Simulation summary

With BLYP, we obtain for Br4Rb2Se [I4/mmm] ((110) in-plane biaxial strain of +2%) a volume of 45 Å³/atom. With r2SCAN+D3(BJ)-ATM, we obtain for C3Si5 [R3m] (+1% strain applied along the [0001] axis) a volume of 12 Å³/atom. Calculations on Pd7Te [Fm-3m] with GFN1-xTB (tight binding) yield a lowest optical phonon at the zone centre (negative if imaginary) of 63.10 cm⁻¹. Calculations on Al5NP4 [R3m] with PET-OMAD-S+D3(BJ) (machine-learned potential) yield a lowest optical phonon at the zone centre (negative if imaginary) of 66.93 cm⁻¹. With PET-MAD-S 1.6 (machine-learned potential), we obtain for In3GaP2As2 [Amm2] (remark: without LO-TO splitting) a highest zone-center phonon of 320 cm-1. With r2SCAN meta-GGA, we obtain for Nb2Sb3Si [P-4m2] a resistivity times mean free path, ρλ (along c) of 45.45 10⁻¹⁶ Ω m². Calculations on NiPt3Ta6 [Amm2] ((100) in-plane biaxial strain of +1.5%) with DFT (PBEsol) yield a lowest optical phonon at the zone centre (negative if imaginary) of -28.24 cm⁻¹. With HSE06 hybrid DFT, we obtain for Al2MnPb [I4/mmm] (in the unit cell of MnGaAl2) (remark: doubtful) a lowest optical phonon at the zone centre (negative if imaginary) of 113.2 cm⁻¹. With DFT-LDA, we obtain for MgS3Se3Zn5 [P3m1] ((0001) in-plane biaxial strain of -1.2%) a theoretical band gap of 1.5 eV. Calculations on AgCu2Ir [P4/mmm] (5 GPa) with DFT (PBEsol) yield a lowest optical phonon at the zone centre (negative if imaginary) of 96.30 cm⁻¹. Calculations on Ag5Pb [R32] with DFT (PBEsol) yield a density of states within about 0.2 eV of the Fermi level of 0.270 states/eV per atom. Calculations on GaIn3N5Sc [R3m] with r2SCAN+rVV10 yield a hole mass (harmonic mean over directions) of 0.570 m_e. With r2SCAN meta-GGA, we obtain for CuAl2-type AgIn2 ((110) in-plane biaxial strain of -3%) (remark: without LO-TO splitting) a highest zone-center phonon of 186 cm-1. Calculations on Ag2CdSSiTe3 [Cm] with r2SCAN meta-GGA yield an electron effective mass of 0.12 m_e. Calculations on BaBr5SbSr3 [Imm2] with r2SCAN meta-GGA yield a lattice constant a of 4.783 Å, a lattice constant b of 8.676 Å, a lattice constant c of 18.18 Å, a density of 4.056 g/cm³, a mean distance to the nearest neighbour of 3.157 Å and a shortest distance from Sb to its first shell of neighbours of 3.228 Å. Calculations on BeHgS2 [Pmc21] with r2SCAN+D4 yield a volume of 19 Å³/atom. Calculations on Hf3N4 [C2/m] with r2SCAN meta-GGA yield an elastic Debye temperature of 493.8 K. Calculations on PbSSnTe [P2/m] with r2SCAN meta-GGA yield a volume of 29 Å³/atom. Calculations on ε-InSe [P-6m2] (+1.5% uniaxial strain along [11-20]) with RS-DDH yield a theoretical smallest direct gap of 1.089 eV. Experimentally, unstrained InSe (P-6m2) has a band gap of 1.31 eV (4 K, near-band-edge photoluminescence peak). Calculations on Zr2As [I4/mmm] (+2% uniaxial strain along [001]) with PET-OMAD-S (machine-learned potential) (remark: without LO-TO splitting) yield a highest zone-center phonon of 282 cm-1. With DFT (PBEsol), we obtain for NbRu4Y3 [P4/mmm] a lowest optical phonon at the zone centre (negative if imaginary) of 56.24 cm⁻¹, a resistivity from phonons at 300 K (in the basal plane) of 6.705 μΩ cm, a resistivity from phonons at 300 K (along c) of 12.70 μΩ cm, an electron-phonon coupling constant λ of 0.150 and an electrons' mean free path at 300 K of 18.65 nm. Calculations on AlB4N5 [Imm2] (at 12 GPa) with HSE06+BSE yield a refractive index at 589 nm with excitons of 2.146. Calculations on GaN4Sc2Y [R3m] with r2SCAN meta-GGA yield a hole mass (harmonic mean over directions) of 0.671 m_e. Calculations on CHf3Zr [Pm-3m] with SCAN yield a density of states within about 0.2 eV of the Fermi level of 1.226 states/eV per atom.